Computed values

Ga2SeS (P3m1)
functional: DFT (LDA)
calculated smallest direct gap: 0.828 eV

tetragonal ordered CsPbI₀.₅Br₂.₅ (I4/mmm)
functional: DFT-r2SCAN
theoretical density: 4.624 g cm⁻³
avg. NN distance rNN: 3.236 Å
a: 8.397 Å
lattice constant c: 12.29 Å
average distance from Br to its 2 nearest neighbors: 2.972 Å
average distance from I to its 2 nearest neighbors: 3.164 Å

cubic NiSiTa (F-43m)
functional: PET-OMat-S (machine-learned potential)
enthalpy of formation: -0.3 eV per atom

tetragonal ordered Hf₀.₂₅Zr₀.₇₅C (I4/mmm)
functional: DFT-PBE
mean atomic volume: 13 Å³/atom

Y2TaNbO8 (P1)
functional: DFT (LDA)
remark: doubtful: it includes the strain energy of another functional's geometry
enthalpy of formation: -3.5 eV per atom

tetragonal PSnSr (P4/nmm), neutral point defect V_{Sr}, 24 atoms per supercell, pure elements as reference
functional: DFT-r2SCAN
remark: doubtful: it includes the strain energy of another functional's geometry
E_f: 4.6 eV

hexagonal cadmium(II) telluride
functional: HSE06@PBE
calculated energy band gap: 1.3 eV
lab value: CdTe (P63mc): band gap 1.47 eV (film, UV-Vis absorption)

tetragonal ordered CdS₀.₄Se₀.₄Te₀.₂ (I-4m2), (100) surface, d_slab = 6.5 Å
functional: DFT-PBEsol
E_vac − E_CBM: 4.1 eV